Simulation summary

DFT (LDA) predicts that Cd incorporated on the In sublattice in NaCl-type indium arsenide (site fraction 1/16) has a DOS within ~0.4 eV of EF of 0.552 states/eV per atom.

DFT-HSE06 predicts that a neutral missing Nb atom (site 1 of 4) in tetragonal Nb₇Mo in #123 (supercell size: 32 atoms, chemical potential limit: Mo-rich) (remark: doubtful: it includes the strain energy of another functional's geometry) has a defect formation enthalpy ΔHf of 3.13 eV.

DFT-HSE06 predicts that a neutral Te-on-Cd antisite (site 1 of 4) in Cd4Zn3SeTe6 in R3m (42-atom cell) has a calculated maximum gap around the Fermi energy of 1.077 eV and a calculated energy gap between occupied and unoccupied states of 1.077 eV.

DFT-HSE06 predicts that the (0 1 0) surface of monoclinic Cu₂CdSiSSe₃ in #8 (8.0 Å thick layer) has an ionization potential (IP) of 6.25 eV.

DFT-r2SCAN gives the (0 1 0) surface of monoclinic Ru₃CoNi₂ in #8 (5.2 Å thick layer) (remark: doubtful: it includes the strain energy of another functional's geometry) a surface energy of 2.64 J/m^2.

DFT-r2SCAN predicts that neutral interstitial S in tetragonal MgHgS₂ in #122 (supercell size: 40 atoms) has a maximum change in position of a host atom of 1.051 Å.

r2SCAN+D3(BJ)-ATM gives a neutral In vacancy (site 2 of 2) in ZnIn2TiO6 in R3 (40-atom cell) a calculated maximum gap around the Fermi energy of 2.297 eV and a calculated energy gap between occupied and unoccupied states of 0.321 eV.

DFT-PBEsol gives Sc4AlN3 in P63/mmc a C33 of 284.2 GPa, a C44 of 98.75 GPa and a Poisson's ratio νH in the Hill approximation of 0.202.

rVV10 gives trigonal IrSF in #156 (remark: without LO-TO splitting) a maximum zone-center phonon frequency (no LO-TO splitting) of 443 cm⁻¹.

revTPSS predicts that trigonal Rb₂NaMnH₆ in #164 has a maximum local spin moment of 2.053 μB.

DFT-r2SCAN gives the (001) surface of Ba2Ag2S2Se in C2/m (5.9 Å film) an E_vac − E_CBM of 2.31 eV.

DFT-PBEsol gives Sb incorporated on the Hg sublattice in tetragonal CsLiHgTe₂ in #119 (site fraction 1/5) a substitution energy E_sub of 1.53 eV.

DFT-r2SCAN gives MoCoGa in F-43m a unit cell dimension a of 5.581 Å, a crystal density of 8.581 g cm⁻³, an average nearest-neighbor distance of 2.417 Å and a shortest nearest-neighbor distance of 2.417 Å.

PET-OMat-S (machine-learned potential) predicts that a neutral missing Ge atom in tetragonal Ta₂Ge in #140 (supercell size: 24 atoms, chemical potential limit: Ta-rich) has a defect formation enthalpy ΔHf of 1.23 eV.

DFT-r2SCAN gives Hf incorporated on the Sc sublattice in trigonal Sc₂TiB₆ in #162 (site fraction 1/12) a DOS within ~0.4 eV of EF of 0.246 states/eV per atom.

rev-vdW-DF2 predicts that the (10-10) surface of hexagonal TiPo in #194 (9.7 Å thick layer) (remark: doubtful: it includes the strain energy of another functional's geometry) has a surface energy of 0.73 J/m^2.

OFR2 predicts that rhombohedral Ga₆AlN₃P₄ in #160 has a calculated energy gap between occupied and unoccupied states of 0.000 eV.

PBEsol+DMFT gives a free-standing 2D crystal of alpha-ruthenium(III) iodide in #148 (layer count 2) a largest long-lived d-shell local moment in the paramagnetic state of 0.546 μB, a largest equal-time local magnetic moment of any d shell of 1.485 μB and a quasiparticle mass renormalisation of 1.517.

DFT-r2SCAN gives N incorporated on the Te sublattice in NaCl-type gallium telluride (site fraction 1/16) a DOS within ~0.4 eV of EF of 0.365 states/eV per atom.

DFT-PBEsol predicts that a (100) film of Sc3SiN (about 9 Å thick (on the ordered crystal's own axes), with Ga for the outermost Sc) has a DOS within ~0.2 eV of EF of 0.541 states/eV per atom.

PET-OMat-S (machine-learned potential) gives a neutral missing Hf atom (site 2 of 4) in triclinic VHf₄TaC₆ in #1 (36-atom supercell, referenced to the pure elements) a defect formation enthalpy ΔHf of 7.00 eV.

M06-SX predicts that trigonal Mg₃Cd₂HgS₆ in #156 has a calculated maximum gap around the Fermi energy of 2.244 eV and a calculated energy gap between occupied and unoccupied states of 2.244 eV.

DFT-HSE06 gives the (1 0 1) surface of tetragonal PtIn₂ in #140 (4.2 Å thick layer) a DOS within ~0.2 eV of EF of 0.545 states/eV per atom.

DFT-r2SCAN gives Cd substituting for Cu (site 2 of 3) in Cu2O3 in Cmmm (1 in 12) a DOS within ~0.4 eV of EF of 0.432 states/eV per atom, a spin polarization near the Fermi level of -17.68 %, a cell spin magnetic moment of 5.279 μB and a maximum local spin moment of 0.474 μB.

PET-OMat-S (machine-learned potential) gives Al incorporated on the Zn sublattice (6-fold site) in hexagonal SrZn₅ in #191 (site fraction 1/30) a substitution energy E_sub of 0.14 eV.

DFT-HSE06 predicts that La incorporated on the Ba sublattice (next to 4 Cl and 2 Si) in monoclinic Ba₄SiCl₄ in #12 (site fraction 1/12) has a calculated maximum gap around the Fermi energy of 0.742 eV and a calculated energy gap between occupied and unoccupied states of 0.000 eV.

DFT-HSE06 gives MgPbSSe in C2/m a directionally averaged hole effective mass (harmonic mean) of 0.479 m_0.

r2SCAN+D3(BJ) gives the (0 0 1) surface of triclinic Cu₃Nb₂O₈ in #2 (17.3 Å thick layer) (remark: not the ground state) a calculated VBM–CBM gap of 0.78 eV. As measured, Cu3Nb2O8 (P-1) has a band gap of 2.5 eV (film, 145 nm, 295 K, UV-vis absorption edge).

DFT-r2SCAN gives the (1 1 0) surface of monoclinic zirconia in #12 (9.0 Å thick layer) a surface energy of 0.85 J/m^2. In the lab, ZrO2 (monoclinic, P21/c) shows a mean surface energy of 1.9 J/m² (surface enthalpy, derived from experimental data).

DFT-r2SCAN gives orthorhombic Sn₃Si₃C₂ in #25 a cell volume per atom of 19.4 Å3/atom.

DFT-HSE06 gives cubic TaMnRuGa in #216 (remark: doubtful: it includes the strain energy of another functional's geometry) an enthalpy of formation of -0.11 eV atom⁻¹.

DFT-r2SCAN gives the (110) surface of ScTi2Fe3 in P4/mmm (12.5 Å film) (remark: doubtful) an average nearest-neighbor distance of 2.534 Å, a distance between the top and bottom atomic planes of the slab of 11.69 Å and a shortest nearest-neighbor distance of 2.455 Å.